DFT results

With SevenNet-0 (machine-learned potential), we obtain for InFe$_2$Sc [Fm$\bar{3}$m] a second-order elastic constant C$_{11}$ of 98.83 GPa, a second-order elastic constant C$_{12}$ of 106.9 GPa and a second-order elastic constant C$_{44}$ of 4.22 GPa.

With rVV10, we obtain for H5NBr2 [Imm2] (remark: doubtful) a hole effective mass (harmonic mean over directions) of 1.805 m0.

Calculations on Sn$_2$Ba$_3$O$_7$ [Cmmm] (+1% biaxial strain in the (001) plane) with r2SCAN meta-GGA (remark: without LO-TO splitting) yield an ω$_{max}$(Γ) of 690 cm^-1.

With DFT (PBEsol), we obtain for ZnBeS$_2$ [P$\bar{4}$m2] (at 3 GPa) an a-axis length of 3.545 Å, a unit-cell edge length c of 5.102 Å, a theoretical density of 3.588 g/cm³, a mean NN distance of 2.144 Å, a shortest center-to-vertex distance in the Zn coordination polyhedron of 2.272 Å and a maximum distance from Zn to its first-shell neighbors of 2.272 Å.

Calculations on ilmenite-type LiAsO$_3$ with TM yield a heat of formation of -1.7 eV atom⁻¹.

With r2SCAN meta-GGA, we obtain for InSrS$_2$Cl [C2/m] a theoretical density of 3.570 g/cm³, a mean NN distance of 2.670 Å, an a-axis length of 13.72 Å, a b of 3.903 Å, a unit-cell edge length c of 10.51 Å and a conventional-cell β of 92.68 °.

With PBEsol+D3, we obtain for InAl$_2$As$_2$Bi [P3m1] a heat of formation of -0.2 eV atom⁻¹.

Calculations on NbWCuAl3 [R3m] with r2SCAN meta-GGA yield a theoretical band gap of 0.0 eV.

With r2SCAN meta-GGA, we obtain for Fe$_2$SrC$_2$ [I4/mmm] a heat of formation of 0.0 eV atom⁻¹.

Calculations on NaAg4Br5 [I4/mmm] (-0.8% biaxial strain in the (001) plane) with HSE06 hybrid DFT (remark: without LO-TO splitting) yield an ω$_{max}$(Γ) of 164 cm^-1.

With PET-OMat-S (machine-learned potential), we obtain for Au$_2$Cs$_3$Br [Immm] (at 2 GPa) a V/N of 44 A^3/atom.

With DFT (PBEsol), we obtain for BeCdSe2 [Pmn21] an elastic-constant Debye temperature T$_D$ of 271.2 K.

With DFT (PBEsol), we obtain for PdPt$_3$ [I4/mmm] (+3% biaxial strain in the (001) plane) (remark: without LO-TO splitting) an ω$_{max}$(Γ) of 204 cm^-1.

Calculations on In$_2$Ag$_2$S$_3$Se [C2] with HSE06 hybrid DFT (remark: without LO-TO splitting) yield an ω$_{max}$(Γ) of 323 cm^-1.

With WC, we obtain for MnTaBa$_2$O$_6$ [Fm$\bar{3}$m] (remark: not the ground state) an electronic DOS in a window of about ±0.2 eV centered on the Fermi energy of 0.177 states/eV per atom, a spin polarization around the Fermi energy of 99.99 % and a largest single-site spin moment (m$_{max}$) of 3.573 Bohr magnetons.

With r2SCAN meta-GGA, we obtain for SrPdRhGe2 [I-4m2] (on the lattice of CaPdRhGe2) a ρ$_{ph}$(300 K) in the ab plane of 28.37 micro-ohm cm, a phonon resistivity ρ$_{ph}$ parallel to c at T = 300 K of 24.27 micro-ohm cm, an electron-phonon interaction constant lambda of 0.406 and an electron mean free path (EMFP) at 300 K of 5.874 nm.

Calculations on AgPd [I41/amd] with HSE06 hybrid DFT (remark: doubtful) yield an average Fermi velocity of 8.004 10⁵ m/s.

With rVV10, we obtain for Hg$_7$S$_3$Te$_4$ [Imm2] (remark: doubtful: it includes the strain energy of another functional's geometry) a heat of formation of -0.1 eV atom⁻¹.

With SOGGA, we obtain for RhRu$_2$ [I4/mmm] an electronic DOS in a window of about ±0.2 eV centered on the Fermi energy of 0.948 states/eV per atom, an average Fermi velocity of 5.422 10⁵ m/s, a directionally averaged bare plasma frequency of 8.702 eV, a basal-plane Drude plasma energy ħω_p of 9.243 eV, a bare c-axis plasma frequency ω$_p$,c of 7.504 eV and a direction-averaged ρλ of 4.630 10⁻¹⁶ Ω m².

With DFT (PBEsol), we obtain for V$_3$HfSi$_2$C$_2$ [P3m1] a heat of formation of -0.6 eV atom⁻¹.

Calculations on CuC$_2$N$_3$ [Cmcm] (-1% biaxial strain in the (010) plane) with rVV10 (remark: doubtful: it relaxed to a cell whose proportions differ from the given one's by over 8%) yield a theoretical band gap of 2.1 eV.

Calculations on CsAuMnTe2 [Cmme] with HSE06 hybrid DFT (remark: not the ground state) yield a theoretical band gap of 2.2 eV.

With DFT (PBEsol), we obtain for AuCaAs [P6$_3$mc] a V/N of 22 A^3/atom.

Calculations on ZnBeSe$_2$ [Pna2$_1$] with DFT (PBEsol) (remark: without LO-TO splitting) yield an ω$_{max}$(Γ) of 518 cm^-1.

With HSE06 hybrid DFT, we obtain for NbTaGe [Fmmm] a heat of formation of -0.4 eV atom⁻¹.

Calculations on Ca$_6$La$_3$SrBaK [I4mm] with r²SCAN+rVV10+SOC yield an electronic DOS in a window of about ±0.4 eV centered on the Fermi energy of 1.334 states/eV per atom.

With HSE06 hybrid DFT, we obtain for Al$_2$AsP [P$\bar{4}$m2] a theoretical band gap of 1.9 eV.

With r²SCAN+D3(BJ), we obtain for SrSiAsP [I2$_1$2$_1$2$_1$] a relative permittivity ε$_r$ (electronic contribution, averaged over directions) of 9.039 and an orientationally averaged refractive index in the long-wavelength limit of 3.006.

With r2SCAN meta-GGA, we obtain for Pt$_2$Ni$_3$Co [P3m1] a magnetic moment per atom of 0.8 μB per atom.

Calculations on YIn4As5 [I-4m2] with optB86b-vdW yield an electronic DOS in a window of about ±0.2 eV centered on the Fermi energy of 0.051 states/eV per atom.

As measured, unstrained InCuSe2 (I-42d) has a highest zone-centre phonon of 212 cm⁻¹ (unpolarised far-infrared reflectivity). Calculations on chalcopyrite InCuSe$_2$ [I$\bar{4}$2d] (+0.8% uniaxial strain along [110]) with DFT (PBEsol) (remark: without LO-TO splitting) yield an ω$_{max}$(Γ) of 209 cm^-1.

With optB86b-vdW, we obtain for HfTiAl6 [P-6m2] a heat of formation of -0.3 eV atom⁻¹.